DFT results

We ran DFT (LDA) on Sn substituting for As (next to 3 Ga and 1 In) in In2GaSbAs2 [P3m1] (1 in 8) and found that its electronic density of states near the Fermi level (within about 0.4 eV) is 0.144 states/eV per atom.
We ran DFT-PBE on the (11-20) CdSe2Zn surface [P3m1, trigonal] (4.2-Å-thick slab) and found that its mean nearest-neighbor separation is 2.452 Å, its film thickness (nucleus to nucleus) is 2.705 Å and its minimum distance between any two atoms is 2.402 Å.
We ran DFT (LDA) on NiPdSi2 [Pmn21, orthorhombic] (remark: doubtful: it includes the strain energy of another functional's geometry) and found that its ΔE_f is -0.57 eV atom⁻¹.
We ran DFT (r2SCAN) on AsCdPSn [I212121, orthorhombic] and found that its mixing enthalpy with respect to I-42d CdSnP2 and I-42d CdSnAs2 is 4.521 meV per atom.
We ran DFT-PBE on a neutral Sr vacancy in O6SnSr2Zr [I4/m, tetragonal] (supercell of 30 atoms) and found that its M_tot per cell is 1.997 μ_B and its maximum spin magnetic moment on a single atom is 0.111 μ_B.
When a neutral N vacancy (site 4 of 8) in B7N8Sc [Cm, monoclinic] (supercell of 48 atoms) is calculated with rev-vdW-DF2, the maximum spin magnetic moment on a single atom is 0.384 μ_B.
When YInHf2O7 [C2] is calculated with revTPSS (remark: doubtful: it includes the strain energy of another functional's geometry), the mixing enthalpy with respect to C2/m In2Hf2O7 and C2/m Y2Hf2O7 is 2.389 meV per atom.
When a neutral Ta vacancy (site 1 of 2) in LuScTa2O8 [C2] (24-atom cell, from the pure elements) is calculated with DFT-PBE, the defect formation enthalpy ΔH_f is 16.36 eV.
We ran DFT-PBEsol on a (110) slab of OZn (with a thickness of about 9 Å) and found that its work function Φ is 5.18 eV.
When the (110) chalcopyrite As2MgSn surface (4.3-Å-thick slab) is calculated with DFT (r2SCAN), the ionization potential is 5.68 eV.
When the (010) AsPTa2 surface [Imm2, orthorhombic] (6.7-Å-thick slab) is calculated with DFT (LDA), the surface energy σ is 2.89 J/m^2.
We ran DFT-PBEsol on the (10-10) HfN3Ti2 surface [P-3m1, trigonal] (7.9-Å-thick slab) and found that its work function Φ is 4.08 eV.
When the (110) InN2Sc surface [P4/mmm, tetragonal] (9.1-Å-thick slab) is calculated with hybrid DFT (HSE06), the ionization potential is 4.27 eV.
When C-site P (next to 6 Hf) in C3Hf2NTi2 [R-3m, rhombohedral] (doped with 8.33% phosphorus) is calculated with DFT (LDA), the electronic density of states near the Fermi level (within about 0.4 eV) is 0.258 states/eV per atom.
We ran DFT (LDA) on the (110) surface of TiW6 [C2/m] (4.3 Å film) (remark: doubtful: it includes the strain energy of another functional's geometry) and found that its surface energy σ is 3.97 J/m^2.
In experiments on bulk GeO2 (rutile, P42/mnm), the band gap is 4.68 eV (10 K, optical absorption). When the (001) α-cristobalite GeO2 surface [P41212, tetragonal] (11.0-Å-thick slab) is calculated with HSE06@PBE, the calculated energy gap is 3.66 eV.